Within r2SCAN with independent particles and HSE06's gap, at 589 nm, Li$_2$CuNbS$_4$ (space group P3$_1$, #144) is found to have a birefringence Δn at 589 nm for a photon energy below the direct gap of 0.026 and an index of refraction at λ = 589 nm (if hν is below the direct bandgap) of 2.24. Within r2SCAN, SrPbO$_2$ (space group R$\bar{3}$m, #166) is found to have a density ρ of 7.77 g/cc, an energy above the lowest-energy combination of other phases of 103 meV per atom and an atomisation energy per atom of 4.58 eV per atom. Within PBEsol, SrAu (space group Pnma, #62) is found to have a density ρ of 8.35 g/cc and a density of states at the Fermi energy of 0.50 per eV per atom. Within r2SCAN, SrPbBi (space group P63/mmc) is found to have a cell volume per atom of 35 Å3/atom. Within r2SCAN, cuspidine-type Er$_4$Al$_2$O$_9$ is found to have a density ρ of 7.30 g/cc and an energy above the lowest-energy combination of other phases of 33 meV per atom. Within r2SCAN+rVV10, Sr$_2$AlNbO$_6$ (space group Fm$\bar{3}$m, #225) is found to have an electron band mass of 1.14 m0. Within phonons alone in r2SCAN, at 300 K, Ni2B (space group Fm-3m) is found to have a r2SCAN electron mean free path at 300 K of 16.9 nm. LaB$_2$N$_3$ (space group Cmc2$_1$, #36) was studied in r2SCAN (remark: without LO-TO splitting), where its highest-frequency Γ mode without LO–TO splitting equals 1174 1/cm. CuTe$_2$Cl (space group P2$_1$/c, #14) was studied in r2SCAN+rVV10, where its density ρ equals 5.40 g/cc, its energy above the lowest-energy combination of other phases equals -46 meV per atom and its atomisation energy per atom equals 2.98 eV per atom. Within HSE06, Zn$_2$SiS$_4$ (space group I$\bar{4}$, #82) is found to have a cell volume per atom of 20 Å3/atom. LiSn$_2$Se$_3$ (space group C2/m, #12) was studied in r2SCAN+rVV10, where its density ρ equals 5.62 g/cc, its energy above the lowest-energy combination of other phases equals 36 meV per atom, its atomisation energy per atom equals 3.45 eV per atom and its density of states at the Fermi energy equals 0.33 per eV per atom. Sc$_3$In (space group Fm$\bar{3}$m, #225) was studied in PBE, where its maximum local magnetic moment equals 0.43 Bohr magnetons, its saturation magnetization equals 0.18 T, its magnitude of the spin polarisation P at the Fermi energy equals 51 % and its energy gain of the FM state over the most stable alternative spin configuration equals 9 meV per magnetic atom. When Sc3In (P63/mmc) is measured, the ordered moment is 0.066 μB (for Sc, magnetisation). When Sc3In (hexagonal, P63/mmc) is measured, the saturation moment per atom is 0.045 μB.